GGA-PBEsol run on RbBO2 [R-3c] finished: lattice constant a = 13.110 Å, lattice constant c = 7.739 Å; vs expt.: a = 13.157, c = 7.743 Å (293 K, diffraction)
PBE0 run on Rb5Li6B11O22 [C2] finished: lattice constant a = 11.717 Å, lattice constant b = 7.105 Å, lattice constant c = 13.890 Å, cell angle β = 107.75 degrees
revPBE+D3 run on otavite (cadmium carbonate) [R-3c] finished: computed band gap = 2.83 eV
HSE06+D3 run on bismuth silicon oxide (Bi12SiO20) [I23] finished: energy of formation = -1.37 eV/atom
r2SCAN+rVV10 run on hcp osmium finished: longitudinal speed of sound = 6.03 km/s, transverse speed of sound = 3.56 km/s, Debye temperature = 488 K; vs expt.: longitudinal speed of sound = 5750 m/s (polycrystal, 293 K), transverse speed of sound = 3340 m/s (hcp), Debye temperature = 500 K (0 K)
PBE+D3 run on lithium trivanadate (LiV3O8) [P2_1/m] (remark: the highest polar mode's) finished: TO phonon at Γ = 1021 cm⁻¹
revPBE run on Ba2V2Te2O11 [P2_1/m] finished: computed least direct gap = 3.30 eV
HSE run on Li3NiCoMnO6 [C2] (remark: the highest of several in any direction) finished: LO phonon at Γ = 715 cm⁻¹
B3LYP run on hexagonal copper monoselenide finished: computed band gap = 0.00 eV
rev-vdW-DF2 run on rhenium(III) chloride (ReCl3) [R-3m] finished: volume = 25.7 Å³/atom; vs expt.: volume = 26.13 Å³/atom (diffraction)
r2SCANh run on scheelite-type lead(II) molybdate (remark: of the electrons alone, at long wavelengths) finished: refractive index = 2.16, birefringence = 0.0792; vs expt.: refractive index = 2.3 (visible), size of the birefringence = 0.121 (wulfenite, at 589 nm)
r2SCAN0 run on scheelite-type calcium molybdate [I4_1/a] (remark: the highest of several in any direction) finished: LO phonon at Γ = 962 cm⁻¹
OFR2 run on defect chalcopyrite cadmium thiogallate finished: lattice constant a = 5.540 Å, lattice constant c = 10.170 Å; vs expt.: a = 5.577, c = 10.08 Å (thiogallate)
r²SCAN run on Mo [Im-3m] finished: longitudinal speed of sound = 6.60 km/s, transverse speed of sound = 3.53 km/s, Debye temperature = 467 K; vs expt.: longitudinal speed of sound = 6.25 km/s (polycrystal, 295 K), transverse speed of sound = 3.4 km/s (293 K), Debye temperature = 379 K (calorimetric)
HSE06+D3 run on Bi4GeTe7 [P-3m1] finished: computed band gap = 0.73 eV; vs expt.: band gap = 0.17 eV (layered, alternating Bi2Te3 quintuple and GeBi2Te4 septuple layers, PbBi4Te7 type, single crystal, 23 K, ARPES)
HSE06+D3 run on Na3As-type sodium antimonide finished: energy of formation = -0.54 eV/atom; vs expt.: formation enthalpy = -47.2 kcal/mol (Na3Bi type, 298 K)